We ran r2SCAN on CeSi [Cmcm, orthorhombic] and found that its formation energy is -0.76 eV per atom.
We ran r2SCAN on Pt4Ga3Ge5 [P-43m, cubic] and found that its formation energy is -0.44 eV per atom.
When TlB3O5 [C2/c, monoclinic] is calculated with r2SCAN, the formation energy is -2.34 eV per atom.
We ran PBEsol on Cs2Ni2Cu4P5 [I4/mmm, tetragonal] and found that its formation energy is -0.32 eV per atom.
When ScNbN2 [P6_3/mmc, hexagonal] is calculated with HSEsol, the formation energy is -1.95 eV per atom.
When LaRhC2 [P41] is calculated with r2SCAN, the formation energy is -0.45 eV per atom.
We ran r2SCAN on Zr3Ti3BSb2 [P-62m, hexagonal] and found that its formation energy is -0.71 eV per atom.
We ran r2SCAN on LiMnNiSn [F-43m, cubic] and found that its formation energy is -0.31 eV per atom.
We ran r2SCAN+U on Ba7LaCu4(CO4)(AsO4)7 [Pm] and found that its formation energy is -2.14 eV per atom.
When NaYOs3Si3 [P4/nmm, tetragonal] is calculated with r2SCAN, the formation energy is -0.39 eV per atom.
We ran r2SCAN on Cs2Li2CuGaS4 [Ibam, orthorhombic] and found that its formation energy is -1.25 eV per atom.
We ran r2SCAN+rVV10 on KAlTe2 [I4/mcm] and found that its formation energy is -0.95 eV per atom.
We ran r2SCAN+rVV10 on LiVO2(OH)2 [C2, monoclinic] and found that its formation energy is -1.95 eV per atom.
When TiW2O6 [P2_1/c, monoclinic] is calculated with r2SCAN, the formation energy is -2.46 eV per atom.
We ran r2SCAN on HfPd [Pnma, orthorhombic] and found that its formation energy is -0.67 eV per atom. As measured, HfPd (Cmcm) has a formation enthalpy of -134.8 kJ/mol, or -0.6986 eV/atom (high-temperature mixing calorimetry at 1400 K).
When bayerite Al(OH)3 [P21/c] is calculated with r2SCAN+D4, the formation energy is -1.90 eV per atom. In the lab, Al(OH)3 (amorphous) shows a formation enthalpy of -304.2 kcal/mol (298 K).
We ran r2SCAN+rVV10 on Sb2Te2S [R-3m, rhombohedral] and found that its formation energy is -0.19 eV per atom.
We ran r2SCAN on BeCO3 [R-3c, rhombohedral] and found that its formation energy is -1.79 eV per atom. Experimentally, BeCO3 (phase not stated) has a formation enthalpy of -245 kcal/mol, or -2.12 eV/atom (298.15 K).
When Ni4IrB3 [I4/mcm, tetragonal] is calculated with r2SCAN, the formation energy is -0.12 eV per atom.
When Li2LaScO4 [I-42m, tetragonal] is calculated with HSE06, the formation energy is -2.92 eV per atom.
We ran r2SCAN+rVV10 on AgAu2NbTe4 [P-42m, tetragonal] and found that its formation energy is -0.25 eV per atom.
We ran r2SCAN on TiNiB3 [Cmcm] and found that its formation energy is -0.72 eV per atom.
We ran r2SCAN on Ti16Ge5N12 [P-6m2] and found that its formation energy is -1.56 eV per atom.
We ran r2SCAN+rVV10 on PbHg10Ge4Te20 [I-4, tetragonal] and found that its formation energy is -0.12 eV per atom.
We ran r2SCANh on In15GeIrSi7O40 [P1, triclinic] and found that its formation energy is -2.14 eV per atom.
We ran r2SCAN on K2MgSn [Cmcm, orthorhombic] (spin-unpolarized) and found that its formation energy is -0.24 eV per atom.
We ran r2SCAN on CuAg5 [P-62m, hexagonal] and found that its formation energy is 0.07 eV per atom.
When MnScReO7 [P-3, trigonal] is calculated with r2SCAN+U+rVV10, the formation energy is -2.35 eV per atom.
When Cu16Hg8Si7PoTe32 [Cm] is calculated with HSEsol, the formation energy is -0.19 eV per atom.
When Sr2BeSi [P63/mmc] is calculated with r2SCAN+rVV10, the formation energy is -0.28 eV per atom.
We ran r2SCANh on Lu4Ta11ReO36 [P1, triclinic] and found that its formation energy is -3.19 eV per atom.
When Ti2ZnN [P-3m1, trigonal] is calculated with revTPSS, the formation energy is -1.06 eV per atom.